Task: estimate the MACE-MPA-0 (machine-learned potential) result for Sr2HfRuO6 [P4/mcc] (+1.2% biaxial strain in the (001) plane).
Answer: cell volume per atom 14 Å^3/atom

Task: estimate the MACE-MPA-0 (machine-learned potential) result for MoW3VC4N [Cm] (uniaxial strain ∥ [100]: +1.5%).
Answer: cell volume per atom 10 Å^3/atom

Q: What does PET-OMAD-S (machine-learned potential) give for Pb5STe4 [I4/mmm]?
A: The cell volume per atom is 32 Å^3/atom.

Task: estimate the PBEsol result for Ti5W3C4 [R3m] (+1% biaxial strain in the (0001) plane).
Answer: cell volume per atom 13 Å^3/atom

Task: estimate the PBEsol result for CoVSi [F-43m] ((001) in-plane biaxial strain of -3%).
Answer: cell volume per atom 12 Å^3/atom
Experiment gives unstrained CoVSi (Pnma) a volume of 12.23 Å³/atom (293 K, diffraction).

Task: estimate the r2SCAN result for Sn2ZrTiO6 [R3m].
Answer: cell volume per atom 14 Å^3/atom

Q: What does PBE+D3 give for NaRbHI [P4mm]?
A: The cell volume per atom is 34 Å^3/atom.

Q: What does PBEsol give for Cu2C [Pnnm]?
A: The cell volume per atom is 11 Å^3/atom.

Task: estimate the PBE result for Tl [P63/mmc] (at 1.5 GPa).
Answer: cell volume per atom 30 Å^3/atom
Experimentally, Tl (P63/mmc) at ambient pressure has a volume of 28.57 Å³/atom (297 K, diffraction).

Task: estimate the MACE-MPA-0 (machine-learned potential) result for PbSn3In4 [I-42m].
Answer: cell volume per atom 29 Å^3/atom

Task: estimate the PET-OMat-S (machine-learned potential) result for 6H-silicon carbide [P63mc] ((11-20) in-plane biaxial strain of +2.4%).
Answer: cell volume per atom 11 Å^3/atom
Experimentally, unstrained SiC (6-layer polytype, P63mc) has a volume of 10.36 Å³/atom (diffraction).

Task: estimate the rev-vdW-DF2 result for WO2F2 (tungsten difluoride dioxide) [Pmc21] ((100) in-plane biaxial strain of +2%).
Answer: cell volume per atom 20 Å^3/atom

Q: What does PBEsol give for Sn3GeSe4 [P4/mmm]?
A: The cell volume per atom is 25 Å^3/atom.

Task: estimate the LDA result for SnZrS3Se [P3m1] (external pressure of 6 GPa).
Answer: cell volume per atom 20 Å^3/atom

Task: estimate the LDA result for h-ScN [P63/mmc].
Answer: cell volume per atom 13 Å^3/atom
Experiment gives ScN (Fm-3m) a volume of 10.94 Å³/atom (diffraction).

Q: What does PBE give for Na2H2PCl [Pm]?
A: The cell volume per atom is 19 Å^3/atom.